Calculated properties

PBE+D3(BJ) run on TiS₂ (P3̄m1), (0001) biaxial strain, ε = -1.5% finished: lattice constant a = 3.307 Å, lattice constant c = 5.545 Å, density = 3.542 g/cm³, mean distance to the nearest neighbour = 2.397 Å, shortest distance from S to its first shell of neighbours = 2.397 Å, longest distance from S to its first shell of neighbours = 2.397 Å; vs experimental value: unstrained TiS2 (CdI2 type, P-3m1): a = 3.408, c = 5.701 Å, density = 3.242 g/cm³ (single crystal, measured density)
GGA-PBEsol run on Pb₃ZnS₄ (R3̄m), at 1 GPa finished: lattice constant a = 3.978 Å, lattice constant c = 39.63 Å, density = 7.478 g/cm³, mean distance to the nearest neighbour = 2.793 Å, shortest distance from Pb to its first shell of neighbours = 2.898 Å, longest distance from Pb to its first shell of neighbours = 2.924 Å
GGA-PBE run on CrB-type YSi (Cmcm), (100) biaxial strain, ε = -1.2% finished: lattice constant a = 4.314 Å, lattice constant b = 10.43 Å, lattice constant c = 3.791 Å, density = 4.555 g/cm³, mean distance to the nearest neighbour = 2.713 Å, shortest distance from Si to its first shell of neighbours = 2.478 Å; vs experimental value: YSi (orthorhombic Cmcm): a = 4.26, b = 10.53, c = 3.83 Å (300 K, powder XRD, on the paper's own axes); unstrained YSi (BCr type, Cmcm): density = 4.54 g/cm³
GGA-PBEsol run on WMoSi₂C₄ (P3m1), P3m1-ordered, unlike-pair fraction 40% finished: lattice constant a = 3.090 Å, lattice constant c = 11.15 Å, density = 6.917 g/cm³, mean distance to the nearest neighbour = 1.927 Å
DFT-LDA run on SnPbO₃ (Amm2), (001) biaxial strain, ε = -1.2% finished: lattice constant a = 3.976 Å, lattice constant b = 5.650 Å, lattice constant c = 5.821 Å, density = 9.495 g/cm³, mean distance to the nearest neighbour = 2.073 Å, shortest distance from O to its first shell of neighbours = 1.992 Å; vs experimental value: unstrained SnPbO3 (phase not stated): density = 8.1 g/cm³
DFT-LDA run on BaCaHfTiO₆ (I4̄), at 10 GPa finished: lattice constant a = 5.448 Å, lattice constant c = 7.948 Å, density = 7.036 g/cm³, mean distance to the nearest neighbour = 2.054 Å, shortest distance from Ti to its first shell of neighbours = 1.923 Å, longest distance from Ti to its first shell of neighbours = 1.941 Å
GGA-PBE run on CdHgTe2 (P-6m2) finished: lattice constant a = 4.899 Å, lattice constant c = 6.916 Å, density = 6.565 g/cm³, mean distance to the nearest neighbour = 2.828 Å, shortest distance from Te to its first shell of neighbours = 2.828 Å, longest distance from Te to its first shell of neighbours = 2.828 Å
GGA-PBE run on pilsenite (Bi₄Te₃), (0001) biaxial strain, ε = +3% finished: lattice constant a = 4.644 Å, lattice constant c = 41.40 Å, density = 7.850 g/cm³, mean distance to the nearest neighbour = 3.160 Å, shortest distance from Te to its first shell of neighbours = 3.140 Å, longest distance from Te to its first shell of neighbours = 3.317 Å; vs experimental value: unstrained Bi4Te3 (pilsenite, R-3m): a = 4.446, c = 41.94 Å (X-ray diffraction), density = 8.45 g/cm³